First-principles data

HSE06 hybrid DFT gives a neutral C vacancy (VC) in SnSi<sub>10</sub>C [Pm] (48-site supercell) (remark: doubtful) a net μ<sub>spin</sub> per cell of 0.001 μ_B.

SevenNet-0 (machine-learned potential) gives the (010) surface of La2NiSb [Pnma] (4.5 Å film) a surface energy of 0.6 J/m².

DFT (PBEsol) predicts that a neutral S vacancy in Sc8CN3S3 [R-3m] (30-atom cell, from the pure elements) has an E<sub>form</sub> of 4.1 eV.

HSE06 hybrid DFT gives a (100)-oriented Ti<sub>4</sub>MoN<sub>4</sub> surface [I4/m] (d<sub>slab</sub> = 9.9 Å) (remark: doubtful: it includes the strain energy of another functional's geometry) a surface energy of 2.5 J/m².

r2SCAN meta-GGA predicts that LaPd2ZnHg [F222] has a mean density of states in a window of roughly ±0.4 eV centred on E<sub>F</sub> of 0.492 states/eV per atom, a G<sub>H</sub> of 14.91 GPa, an isotropic Young's modulus in the Voigt–Reuss–Hill (VRH) scheme of 42.41 GPa, a ΔH<sub>mix</sub> relative to LaPd<sub>2</sub>Zn<sub>2</sub> (I4/mmm) and LaPd<sub>2</sub>Hg<sub>2</sub> (I4/mmm) of 22.83 meV/atom, a Poisson's ratio (Voigt–Reuss–Hill average) of 0.423 and a longitudinal wave velocity of the polycrystalline aggregate of 3.364 km s⁻¹.

r2SCAN meta-GGA gives HgBa<sub>2</sub>CuO<sub>4</sub> [P4/mmm] a mean density of states in a window of roughly ±0.4 eV centred on E<sub>F</sub> of 0.106 states/eV per atom.

HSE06 hybrid DFT gives Ni substituting for Si (6-fold site) in BaSi4O9 [P-6c2] (1 in 8) a calculated largest gap near E<sub>F</sub> of 3.211 eV and a calculated energy separation between the highest filled and lowest empty states of 3.129 eV.

r2SCAN+rVV10 gives Sr2CoWO6 [P21/c] a largest atomic spin magnetic moment of 2.657 μ_B. In experiments on it, the ordered moment is 2.35 μB (powder, for Co, 4 K, neutron diffraction).